MgHg5SSe5 in Cm
functional: N12
heat of formation: -0.2 eV atom⁻¹

Au2In2Sb in P-3m1, #164, [11-20] axis strained uniaxially by -3%
functional: r2SCAN
a-axis lattice constant: 4.550 Å
c-axis lattice parameter: 6.922 Å
theoretical density: 10.30 g/cm^3
mean NN distance: 2.809 Å
shortest Au–neighbor distance in the first coordination shell: 2.766 Å
d_max from Au to its first coordination shell: 3.003 Å

Mo2RhNi in Pmmm, #47
functional: r2SCAN
density of states within about 0.2 eV of the Fermi energy: 0.739 states/eV per atom
mean Fermi velocity ⟨v_F⟩: 3.758 10⁵ m/s

tetragonal YNbO4, +1.6% equibiaxial strain in (001)
functional: PBEsol
calculated electronic band gap: 3.8 eV
expt.: unstrained YNbO4 (monoclinic fergusonite, C2/c): band gap = 4.55 eV (powder, UV-vis diffuse reflectance)